{"compound": "NaGaH2", "space_group": "P3121", "method": "HSE", "calculated band gap [eV]": 2.69}
{"compound": "BaIn₂SiTe₆", "space_group": "I422", "method": "HSE", "calculated band gap [eV]": 1.41}
{"compound": "RbLiIn2O4", "space_group": "R-3m", "method": "r²SCAN", "volume [Å³ per atom]": 13.2}
{"compound": "LuAcPt", "space_group": "I4/mmm", "method": "r²SCAN", "formation energy [eV per atom]": -0.91}
{"compound": "BaBiO₂I", "space_group": "P4/nmm", "method": "r2SCAN+rVV10", "volume [Å³ per atom]": 23.9, "measured": "BaBiO2I (Cmcm): volume = 24.69 Å³/atom (diffraction)"}
{"compound": "NbN electrode on a bilayer dielectric of 1.4-nm-thick HfO₂ and 0.8-nm-thick SiO₂ with 1 carbon and 2 nitrogen atoms in the oxygen plane, 3 hafnium and 1 yttrium in the contact plane and 4 carbon in the second plane", "method": "GGA-PBEsol", "work of separation [J/m²]": 7.95}
{"compound": "Ac2SbTe", "space_group": "R-3m", "method": "r²SCAN", "volume [Å³ per atom]": 38.6}
{"compound": "LaYS3", "space_group": "Pnma", "method": "HSE", "calculated least direct gap [eV]": 3.40, "measured": "LaYS3 (P21/m): band gap = 2.0 eV (at an unstated temperature)"}
{"compound": "Nb₄N₅", "space_group": "I4/m", "method": "r²SCAN", "net magnetic moment [μB per atom]": 0.00}
{"compound": "BaAlO(BO₃)", "space_group": "Pccn", "method": "a learned potential, on slabs that it relaxed and DFT didn't", "mean surface energy of the equilibrium shape, from slabs that a learned potential relaxed and DFT didn't [J/m²]": 0.58, "share of the equilibrium shape on its main form of face, from slabs that a learned potential relaxed and DFT didn't [%]": 43, "flatness of the equilibrium shape, from slabs that a learned potential relaxed and DFT didn't": 1.52, "elongation of the equilibrium shape, from slabs that a learned potential relaxed and DFT didn't": 2.43, "sphericity of the equilibrium shape, from slabs that a learned potential relaxed and DFT didn't": 0.76}
{"compound": "GaAs grown at 800 °C (anion share 0.15) with Zn at a doping level of 10^18.06 cm⁻³", "method": "HSE (33% exact exchange) defect energies in mass action", "remark": "an upper limit", "log10 of the compensating charge per cm³": 12}
{"compound": "MgTlBi", "space_group": "Pnma", "method": "r²SCAN", "formation energy [eV per atom]": -0.21}
{"compound": "WAl₁₂", "space_group": "Im3̄", "method": "r²SCAN", "calculated band gap [eV]": 0.00}
{"compound": "Sr₃La₅In₈(1 1 0) surface", "space_group": "Pm3̄m", "method": "r2SCAN+rVV10", "surface energy [J/m²]": 0.84}
{"compound": "SiO2: α-quartz with 1 F, 2 Ge and 2 O added, and 2 Si removed, in charge state −1, structure 0da244", "method": "Our DFT code (PBEsol)", "energy from the start [eV]": -1.35}
{"compound": "BaP3", "space_group": "C2/m", "system": "interstitial H", "method": "the study of a defect (r2SCAN+rVV10, against HSE06's band edges)", "defect's formation energy in mid-gap, under the growth that favours it [eV]": 0.98}
{"compound": "LiCaSb", "space_group": "Pnma", "method": "r²SCAN", "net magnetic moment [μB per atom]": 0.00}
{"compound": "Ac₂AuSi", "space_group": "Amm2", "method": "r²SCAN", "formation energy [eV per atom]": -0.75}
{"compound": "Rh₃CuSn₂", "space_group": "C2/m", "method": "r²SCAN", "density [g/cm³]": 10.98, "energy above competing phases [meV/atom]": 24, "cohesive energy [eV/atom]": 4.81, "states at Fermi level [per eV per atom]": 0.34}
{"compound": "ZrTa₄Si₄(1 0 1̄) surface", "space_group": "P2₁", "method": "r2SCAN+rVV10", "surface energy [J/m²]": 2.47}
{"compound": "tetragonal bismuth oxychloride", "method": "r2SCAN+D4", "density [g/cm³]": 7.70, "energy above competing phases [meV/atom]": -112, "measured": "density = 7.752 g/cm³ (bismoclite, from X-ray cell)"}
{"compound": "O point defect in the Al₄₈N₄₈ host", "method": "VASP (PBEsol, Makov-Payne)", "(+/−) depth [eV]": 0.0798, "optical ionisation energy [eV]": 1.75}
{"compound": "BeNiF6", "space_group": "Pbca", "method": "r2SCAN+rVV10", "formation energy [eV per atom]": -2.30}
{"compound": "K₃Al₂As₃", "space_group": "F4̄3m", "method": "HSE", "calculated band gap [eV]": 0.00}